Calculated properties

Crystal & Symmetry & Case & Functional & Remark & Result & measured \\
\hline
orthorhombic tridymite (SiO₂) & #20 & - & SevenNet-0+D3(BJ) (machine-learned potential) & - & volume 14.6 Å³/atom & volume 15.08 Å³/atom (diffraction) \\
HfZrGe₄Si₂O₁₆ & #12 & -1.5% (001) biaxial strain & PBEsol & - & volume 9.6 Å³/atom & - \\
AgPO₂H₂ & #12 & - & HSE06@PBE & - & theoretical smallest direct gap 4.375 eV & - \\
ReNbS₂Te₂ & - & two-dimensional structure & HSE06 & - & theoretical band gap 1.31 eV & - \\
AlBN₂ & #156 & -4.5% (0001) biaxial strain & PBEsol & - & volume 7.6 Å³/atom & - \\
MnFeNi₆ & #123 & - & PBEsol & - & net moment 1.23 μB/atom & - \\
Zn₂SSe & #31 & - & PBE & - & volume 21.8 Å³/atom & - \\
MoCl3 & - & sheet, +3.6% biaxial strain in its plane & HSE06@PBE & - & net moment 0.00 μB/atom & - \\
Sr4Sc2Ni2O9 & Fmmm & - & PBE+U & - & energy of formation -2.80 eV/atom & - \\
ZrTaSi₂ & #11 & - & PBEsol & - & volume 16.0 Å³/atom & - \\
BaPbHf₂O₆ & #25 & - & PBE0@PBE & - & theoretical smallest direct gap 5.722 eV & - \\
TaSi₃C₂Ge₂ & #35 & - & PET-MAD-S 1.6 (machine-learned potential) & - & lowest optical phonon at the zone centre (negative if imaginary) -69.00 cm⁻¹ & - \\
HfNCl & R-3m & - & PBE+D3(BJ) & - & lattice constant a 3.564 Å; lattice constant c 27.56 Å; density 7.490 g/cm³; mean distance to the nearest neighbour 2.315 Å & a = 3.577, c = 27.711 Å (single crystal, single-crystal X-ray diffraction) \\
Cs₂YAgF₆ & #225 & +4.5% (110) biaxial strain & PBE & - & density 4.443 g/cm³; mean distance to the nearest neighbour 2.423 Å; shortest distance from Ag to its first shell of neighbours 2.502 Å; longest distance from Ag to its first shell of neighbours 2.712 Å; strain normal to the (110) plane -4.628 % & - \\
VNiTa₂Si₂ & #38 & at 6 GPa & LDA & - & lattice constant a 4.166 Å; lattice constant b 3.349 Å; lattice constant c 11.43 Å; density 10.99 g/cm³; mean distance to the nearest neighbour 2.449 Å; mean distance from the Ni site to its 2 nearest neighbours 2.399 Å & - \\
AlB₃N₄ & #44 & at 1.5 GPa & PBE+D3(BJ) & - & mean electron mass 0.57 m_e & - \\
Li2ClBr & P3m1 & +2% biaxial strain in the (0001) plane, other dimensions held & B3LYP & - & theoretical smallest direct gap 6.730 eV & - \\
LaNiSnH2 & P63/mmc & +1.5% uniaxial strain along [0001] & PET-OMat-S (machine-learned potential) & - & energy relative to the unstrained cell 0.706 meV/atom; uniaxial stress, positive in tension 0.942 GPa & - \\
Zn₂InAl₃O₈ & #8 & - & r²SCAN+rVV10 & - & theoretical smallest direct gap 2.587 eV & - \\
GeSi₂N₄ & #9 & +1.6% strain along the [100] axis, no transverse cell relaxation & GFN1-xTB (tight binding) & - & energy relative to the unstrained cell 2.339 meV/atom; uniaxial stress, positive in tension 4.271 GPa & - \\
GeSb₂Se₄ & - & two-dimensional structure & HSE06@PBE & - & theoretical smallest direct gap 0.759 eV & - \\
LaScP & #139 & - & PET-OMAD-S (machine-learned potential) & - & energy of formation -1.06 eV/atom & - \\
alpha-Ti & P63/mmc & +1.8% shear strain between [0001] and [1-100] & MEAM (force field) & without LO-TO splitting & top optical phonon 257 cm-1 & - \\
calcite-type VBO₃ & - & spin-unpolarized & PBE & - & volume 8.9 Å³/atom & VBO3 (R-3c): volume 8.64 Å³/atom (diffraction) \\